DFT results

CaFeSi2O6 [C2/c] was studied in PBE+U, Reuss's bound, as under hydrostatic pressure, where its bulk modulus equals 88 GPa. Measurements on it find a bulk modulus of 120 GPa (hedenbergite). Within LAK, K₂Zn(CN)₄ (potassium tetracyanozincate) [Fd3̄m] is found to have an energy of formation of -0.2 eV per atom. Experimentally, it has a formation enthalpy of -100 kJ/mol (298 K). sodium sulfate-V was studied in r2SCAN0, where its electronic permittivity equals 2.11. Within r2SCAN, harmonic, rutile tin dioxide (remark: without LO-TO splitting) is found to have a top optical phonon of 764 cm⁻¹. Experimentally, it has a highest zone-centre phonon of 776 cm⁻¹ (rutile, B2g Raman). nickel orthoborate kotoite was studied in PBE+D3 (remark: D3 may have made this false), where its lattice constant a equals 4.458 Å, its lattice constant b equals 5.427 Å and its lattice constant c equals 8.294 Å. In the lab, Ni3(BO3)2 (Pnnm) shows a = 4.459, b = 5.396, c = 8.297 Å (diffraction, on the paper's own axes). Within LDA, rutile zinc fluoride (remark: without LO-TO splitting) is found to have a top optical phonon of 534 cm⁻¹. Experimentally, ZnF2 (P42/mnm) has a highest zone-centre phonon of 522 cm⁻¹ (polarized Raman scattering at room temperature). Within revTPSS, Tl₄CdI₆ [P4/mnc] is found to have an energy of formation of -0.6 eV per atom. Within LDA, RbY(TeO₃)₂ [Pnma] is found to have a computed least direct gap of 2.76 eV. Pb3O4 [P42/mbc] was studied in PBE0, where its computed least direct gap equals 2.91 eV. honeycomb lithium iridate was studied in B3LYP, where its volume equals 9 Å³ per atom. Within B3LYP, PrLuSe₃ [Cmcm] is found to have a lattice constant a of 4.093 Å, a lattice constant b of 13.375 Å and a lattice constant c of 10.079 Å. In the lab, it shows a = 4.005, b = 12.996, c = 9.865 Å (193 K, diffraction, on the paper's own axes). RbBiGeS₄ [P2₁/c] was studied in HSEsol, where its energy of formation equals -0.7 eV per atom. Within r2SCANh, rutile MgF2 [P42/mnm] is found to have a lattice constant a of 4.609 Å and a lattice constant c of 3.038 Å. Experimentally, MgF2 (P42/mnm) has a = 4.621, c = 3.052 Å (rutile). Within r2SCANh, K2Ce(PO4)2 [I41/amd] (on the r2SCAN structure) is found to have a computed band gap of 2.7 eV. In experiments on K2Ce(PO4)2 (P21/c), the band gap is 2.46 eV (optical absorption). Within r2SCAN+rVV10, orthorhombic dicobalt silicide is found to have a cohesive energy of 5.27 eV per atom. Tl₂SnS₃ [C2/m] was studied in OFR2, where its lattice constant a equals 23.069 Å, its lattice constant b equals 3.842 Å, its lattice constant c equals 7.347 Å and its cell angle β equals 92.32 degrees. Within HSE06, tetragonal spinel lithium zinc niobate is found to have a volume of 11 Å³ per atom. Experiment gives it a volume of 11.07 Å³/atom (293 K, diffraction). Within rVV10, A15 Mo3Al [Pm-3n] is found to have a volume of 16 Å³ per atom. cubic aluminum antimonide was studied in r2SCAN, where its cohesive energy equals 3.33 eV per atom. In the lab, it shows a cohesive energy of 160 kcal/mol (ZnS type, atomization enthalpy at 298 K, thermochemical cycle). Within rVV10, Cd4As2Br3 [Pa-3] is found to have a volume of 29 Å³ per atom. Measurements on Cd4As2Br3 (Pa-3) find a volume of 27.95 Å³/atom (150 K, diffraction). rock-salt europium sulfide was studied in revPBE+D3, where its elastic constant C33 equals 162 GPa, its elastic constant C44 equals 27.4 GPa and its elastic constant C66 equals 27.4 GPa. As measured, EuS (Fm-3m) has a C44 of 27.3 GPa (NaCl type, single crystal). Within HSEsol, C15 ScIr2 [Fd-3m] is found to have a volume of 16 Å³ per atom. In experiments on it, the volume is 16.53 Å³/atom (diffraction). Within rev-vdW-DF2, C14 CaMg₂ is found to have an energy of formation of -0.1 eV per atom. As measured, it has a formation enthalpy of -39.3 kJ/mol. P-phase sodium niobate [Pbcm] was studied in HSE06+D3, where its lattice constant a equals 5.436 Å, its lattice constant b equals 5.509 Å and its lattice constant c equals 15.300 Å. In the lab, NaNbO3 (Pbcm) shows a = 3.915 Å (perovskite, on the paper's own axes). Ba₃ThSe₇ [Imm2] was studied in HSE06+D3, where its lattice constant a equals 5.736 Å, its lattice constant b equals 12.283 Å and its lattice constant c equals 9.414 Å. Within MS2, Cs2W3O9(TeO3) [P63] is found to have a lattice constant a of 7.329 Å and a lattice constant c of 12.568 Å. When it is measured, a = 7.328, c = 12.408 Å (296 K, diffraction). Within HSEsol, EuZn₂P₂ [P3̄m1] is found to have a lattice constant a of 4.043 Å and a lattice constant c of 6.913 Å. Experimentally, it has a = 4.087 Å (trigonal CaAl2Si2-type, experimental lattice parameter from earlier work). SrAuSi₃ [I4mm] was studied in LDA, where its volume equals 19 Å³ per atom. hcp holmium was studied in r2SCAN0, where its bulk modulus equals 46 GPa. In the lab, Ho (P63/mmc) shows a bulk modulus of 40.4 GPa (298 K). AuBe5-type ZrNi₅ was studied in MS2, where its volume equals 12 Å³ per atom. Within vdW-DF3-opt2, Ti2GaN [P63/mmc] is found to have an energy of formation of -1.3 eV per atom. Within OFR2, CuFeSe₂ (copper iron selenide) [P4̄2m] is found to have an energy of formation of -0.3 eV per atom.